{"formula": "CeHgLiMg", "sg": "F-43m", "xc": "DFT-r2SCAN", "largest atomic moment [μB]": 1.04, "magnetisation [T]": 0.00, "size of the spin polarisation at Fermi level [%]": 0.0, "lead of parallel spins over the best other order [meV per magnetic atom]": -4.3}
{"formula": "AsMnNa", "sg": "P4/nmm", "xc": "DFT-r2SCAN", "largest atomic moment [μB]": 3.96, "magnetisation [T]": 0.00, "lead of parallel spins over the best other order [meV per magnetic atom]": -461.2, "measured": "ordered moment = 4.01 μB (PbFCl type, for Mn, extrapolated to 0 K)"}
{"formula": "Fe5Co4Si3", "sg": "P-3m1", "xc": "DFT-r2SCAN", "largest atomic moment [μB]": 2.91, "magnetisation [T]": 1.44, "size of the spin polarisation at Fermi level [%]": 94, "lead of parallel spins over the best other order [meV per magnetic atom]": 57}
{"formula": "RuBr3", "sg": "R-3", "xc": "r2SCAN+rVV10", "largest atomic moment [μB]": 0.70, "magnetisation [T]": 0.00, "measured": "ordered moment = 0.74 μB (BiI3-type honeycomb, for Ru, 3 K, neutron powder diffraction)"}
{"formula": "CoNa2S2", "sg": "Ibam", "xc": "DFT-HSE06", "largest atomic moment [μB]": 2.45, "magnetisation [T]": 0.00, "lead of parallel spins over the best other order [meV per magnetic atom]": -85}
{"formula": "NaO5PRe", "sg": "C2/c", "xc": "DFT-r2SCAN", "largest atomic moment [μB]": 1.12, "magnetisation [T]": 0.00, "lead of parallel spins over the best other order [meV per magnetic atom]": -290}
{"formula": "Cl3NiTl", "sg": "P63/mmc", "xc": "r2SCAN+rVV10", "largest atomic moment [μB]": 1.53, "magnetisation [T]": 0.00, "lead of parallel spins over the best other order [meV per magnetic atom]": -122}
{"formula": "NaO5V4", "sg": "P1", "xc": "r2SCAN+U", "largest atomic moment [μB]": 2.18, "magnetisation [T]": 0.00, "lead of parallel spins over the best other order [meV per magnetic atom]": -200}